Computed values

At the PBE+D3(BJ) level, monoclinic Hf2S2SeTe (No. 6) shows a length of lattice vector a of 6.251 angstrom, a length of lattice vector b of 3.578 angstrom and a unit-cell edge length c of 12.95 angstrom.

At the SevenNet-0 (machine-learned potential) level, the (11-20) surface of LaY3O6 (P3m1) (3.7 Å film) shows a surface energy σ of 0.99 J m⁻².

At the PBEsol level, the orthorhombic Zn2BeS2Te (010) surface (No. 44) (thickness t = 7.8 Å) (remark: doubtful: it includes the strain energy of another functional's geometry) shows a surface energy σ of 0.57 J m⁻².

According to PBE+D3(BJ), a neutral vacant Se site (Va_Se) (site 3 of 4) in trigonal NbSeTe (No. 156) (supercell of 36 atoms) has a density of states N(E) averaged over approximately E_F ± 0.4 eV of 0.671 states/eV per atom.

At the RPBE level, the hexagonal TiMoC2 (11-20) surface (No. 187) (thickness t = 3.6 Å) (remark: doubtful: it includes the strain energy of another functional's geometry) shows a surface energy σ of 1.92 J m⁻².

According to PBE, rhombohedral FeBiO3 has a length of lattice vector a of 5.621 angstrom and a unit-cell edge length c of 14.04 angstrom. Measurements on it find a = 5.572, c = 13.835 Å (10 K, diffraction).

At the PBEsol level, the (010) surface of Zr3CN2 (Immm) (6.9 Å film) shows a work function Φ of 2.67 eV.

At the PBEsol level, the orthorhombic NbVS4 (100) surface (No. 65) (thickness t = 8.2 Å) shows a calculated energy gap of 0.00 eV.